Computed values

At the r2SCAN level, monoclinic NaIrSbO6 (space group P2/c, No. 13) shows a net magnetic moment of 0.00 μB per atom.

At the r2SCAN level, Na2HgF4 (space group Pbam) shows a net magnetic moment of 0.00 μB per atom.

According to r²SCAN+rVV10, tetragonal Rb2TaF6 (space group I4/mmm, No. 139) has a volume of 17.6 Å³ per atom.

Measurements on Na4NpO5 (I4/m) find a volume of 13.10 Å³/atom (298 K, diffraction). At the r2SCAN level, tetragonal Na4NpO5 (space group I4/m, No. 87) shows a volume of 12.9 Å³ per atom.

According to r2SCAN, triclinic BiB5O9 (space group P1, No. 1) has a density of 3.12 g/cm³, an energy above competing phases of 53 meV/atom and a cohesive energy of 6.25 eV/atom.

According to r2SCAN, hexagonal NaReN2 (space group P6_3/mmc, No. 194) (NM calculation) has a volume of 10.4 Å³ per atom.

At the r²SCAN+U level, orthorhombic CoBrF (space group I2_12_12_1, No. 24) shows a volume of 26.2 Å³ per atom.

According to r²SCAN+U, Ni2P2O7 (space group P-31m) (gap: HSE06, wavelength: 589, thickness: 500) has a calculated Kane energy of the transition across the least direct gap of 0.14 eV.

At the r2SCAN level, tetragonal CaMn2P2 (space group I4/mmm, No. 139) shows a formation energy of -0.92 eV per atom.

At the PBEsol+DMFT at 600 K level, Cs7Fe4As4Br5 (space group P4/mmm) (double counting: following, kelvin: 600) shows a magnetic ions' share of the states at the poorer edge of the gap by DMFT, taken as 0 if there is no gap or a wide band sets it of 0.0 %.

At the PBE level, CsCl-type MnHg (space group Pm-3m, No. 221) shows a net magnetic moment of 0.00 μB per atom.

At the r2SCAN level, orthorhombic NaCu2P (space group Cmcm, No. 63) shows a net magnetic moment of 0.00 μB per atom.

According to r2SCAN, rhombohedral Zr2Cu6P5 (space group R-3m, No. 166) has a calculated band gap of 0.00 eV.

According to r2SCAN, triclinic LiCaVO4 (space group P1, No. 1) has a net magnetic moment of 0.00 μB per atom.

At the r2SCAN level, Ba2CuFeS4 (space group P-1) shows a formation energy of -1.41 eV per atom.

As measured, InS (Pnnm) has a smallest direct gap of 2.58 eV (orthorhombic, single crystal, 10 K, optical absorption). According to HSE06, orthorhombic InS (space group Pnnm, No. 58) has a calculated least direct gap of 2.54 eV.

At the r2SCAN level, Sr7Mn2O11 (space group I4/mmm) shows a calculated least direct gap of 1.31 eV.

At the r²SCAN+rVV10 level, monoclinic Cs3Rb3Au2(N3)4 (space group C2/m, No. 12) shows a formation energy of -0.23 eV per atom.

According to r2SCAN, Ti2NiBeP2 (space group Pmn21) has a formation energy of -0.97 eV per atom.

According to r²SCAN+U, cubic CsYNiF6 (space group F-43m, No. 216) has a largest atomic moment of 1.78 μB, a magnetisation of 0.00 T and a lead of parallel spins over the best other order of -1 meV per magnetic atom.

At the r2SCAN level, trigonal AuBi2I (space group P-3m1, No. 164) shows a volume of 33.8 Å³ per atom.

At the r²SCAN+U+rVV10 level, orthorhombic Rb2V2HCl5 (space group Amm2, No. 38) shows a density of 3.04 g/cm³.

According to r²SCAN+rVV10 with independent particles and HSE06's gap, where absorption reaches 1 per μm, cubic CaH2 (space group Fm-3m, No. 225) (gap: HSE06, wavelength: 589, thickness: 500) (remark: by direct transitions alone, 3.11 eV above the indirect gap) has a photon energy at which absorption reaches 1 per μm of 4.17 eV.

At the r²SCAN+rVV10 level, tetragonal Ba2Cu3O4Br2 (space group I4/mmm, No. 139) shows a density of 5.15 g/cm³ and a cohesive energy of 4.52 eV/atom.

According to r²SCAN+rVV10, Rb2PbF6 (space group Fm-3m) has a volume of 18.1 Å³ per atom.

According to r²SCAN+rVV10, orthorhombic RbSnBr3 (space group Pnma, No. 62) has a density of 4.12 g/cm³, an energy above competing phases of 23 meV/atom and a cohesive energy of 3.06 eV/atom.

According to r2SCAN, monoclinic Mn2NiZnAs2 (space group C2, No. 5) has a density of 6.88 g/cm³, an energy above competing phases of 150 meV/atom, a cohesive energy of 3.29 eV/atom and a states at Fermi level of 0.09 per eV per atom.

According to r2SCAN, monoclinic Ca5N6 (space group C2/m, No. 12) has a density of 2.89 g/cm³, an energy above competing phases of 56 meV/atom, a cohesive energy of 4.30 eV/atom and a states at Fermi level of 0.25 per eV per atom.

According to r2SCAN, triclinic KCrO2Cl2 (space group P-1, No. 2) has a net magnetic moment of 0.17 μB per atom.

In the lab, MnSb2O6 (P321) shows a band gap of 1.78 eV (nanostructure, photoacoustic spectroscopy). At the r²SCANh level, MnSb2O6 (space group P42/mnm) shows a calculated band gap of 0.68 eV.

At the PBE level, LiBe2MnN4 (space group Pmn21) shows a volume of 9.0 Å³ per atom.

At the PBE level, orthorhombic CrTiOCl7 (space group Imm2, No. 44) shows a calculated band gap of 0.87 eV.